Computed values

PET-MAD-S 1.6 (machine-learned potential) predicts that ScYN<sub>2</sub> (space group P4/mmm) (+0.8% uniaxial strain along [110]) has a lowest optical phonon at the zone centre (negative if imaginary) of 52.30 cm⁻¹. revTPSS gives TiB (space group Pnma) (+6.75% shear strain between [001] and [010]) a density of states within about 0.2 eV of the Fermi level of 0.499 states/eV per atom. PBEsol predicts that SrZrO2Te (space group P4/mmm) has a calculated smallest direct gap of 1.760 eV. PBE predicts that MgHf2O5 (space group Cmcm) (on the lattice of MgTi2O5) has a mean electron effective mass of 1.23 electron masses. PW91 gives Sc<sub>3</sub>YO<sub>6</sub> (space group R3) (+0.8% uniaxial strain along [0001]) a calculated band gap of 4.33 eV. PET-OMat-S (machine-learned potential) predicts that RhIr<sub>3</sub>Mn<sub>4</sub>Si<sub>4</sub> (space group Pm) (remark: without LO-TO splitting) has a highest zone-center phonon frequency of 443 cm⁻¹. HSE03 predicts that InSbSe<sub>2</sub>Te (space group R3m) (on the lattice of BiSbSe2Te) has a calculated band gap of 0.66 eV. MACE-MPA-0 (machine-learned potential) predicts that ordered Si<sub>0.5</sub>Ge<sub>0.5</sub> (space group P6<sub>3</sub>/mmc) has a shear modulus (Hill average) of 21.51 GPa, a Young's modulus (Hill average) of 59.00 GPa and an energy relative to the Imm2 structure of 335.3 meV/atom. PBEsol gives beta-AlLi a density of 1.785 g/cm³. As measured, AlLi (Fd-3m) has a density of 1.725 g/cm³ (δ, cubic). PET-OMat-S (machine-learned potential) gives ordered Sn<sub>0.5</sub>Si<sub>0.5</sub>C (space group P6<sub>3</sub>mc) a bulk modulus of 157 GPa. PBE predicts that Cd<sub>5</sub>S<sub>3</sub>SeTe (space group Imm2) (at 4 GPa) has a lattice constant a of 4.247 Å, a lattice constant b of 4.247 Å, a lattice constant c of 29.61 Å, a density of 5.377 g/cm³, a mean distance to the nearest neighbour of 2.560 Å and a shortest distance from S to its first shell of neighbours of 2.526 Å. r²SCAN predicts that SnSi3C2Ge2 (space group Pm) (remark: doubtful: it includes the strain energy of another functional's geometry) has a formation energy of 0.23 eV per atom. rSCAN predicts that a sheet of Cd2AsCl (remark: doubtful) has an ionization potential of 4.54 eV. PBE gives RuHfCa<sub>2</sub>O<sub>6</sub> (space group C2/m) a volume of 12.4 Å³ per atom. RPBE gives HfSiO<sub>4</sub> (space group I-4m2) (-1.5% biaxial strain in the (001) plane) a calculated smallest direct gap of 3.945 eV. PBEsol gives Zr2SSe3 (space group C2) (on the lattice of Sn2SSe3) a mean electron effective mass of 1.14 electron masses. PBEsol gives Ge<sub>2</sub>N<sub>2</sub>O (space group Cmc2<sub>1</sub>) (+1.6% biaxial strain in the (001) plane) a lattice constant a of 9.489 Å, a lattice constant b of 5.876 Å, a lattice constant c of 5.107 Å, a density of 4.415 g/cm³, a longest distance from Ge to its first shell of neighbours of 1.844 Å and a strain normal to the (001) plane of -0.385 %. As measured, Ge2N2O (Cmc21) has a = 9.312, b = 5.755, c = 5.105 Å (time-of-flight neutron diffraction, on the paper's own axes). GW (G0W0 from PBE) gives calcite-type MgCO<sub>3</sub> a calculated smallest direct gap of 8.883 eV. MACE-MPA-0 (machine-learned potential) predicts that Zn<sub>3</sub>CdMg<sub>2</sub>O<sub>6</sub> (space group Cm) (remark: without LO-TO splitting) has a highest zone-center phonon frequency of 568 cm⁻¹. MACE-MPA-0 (machine-learned potential) gives Sc<sub>2</sub>LuLaO<sub>6</sub> (space group P4/mmm) a formation energy of -3.28 eV per atom. MACE-MPA-0 (machine-learned potential) predicts that MgHg5S3Se3 (space group Pm) has a volume of 28.4 Å³ per atom. r²SCAN predicts that tetragonal Cu$_2$CdTiS$_4$ (space group I-42m, tetragonal) (-2.25% (110) biaxial strain) has a calculated band gap of 0.79 eV. optB88-vdW gives ReWSe<sub>4</sub> (space group P2<sub>1</sub>/m) (at 4 GPa) a volume of 20.1 Å³ per atom. HSE06@PBE gives HfSrO<sub>3</sub> (space group Cmcm) (-1% uniaxial strain along [100]) a calculated band gap of 5.72 eV. In experiments on unstrained HfSrO3 (cubic perovskite, Pm-3m), the band gap is 6.1 eV.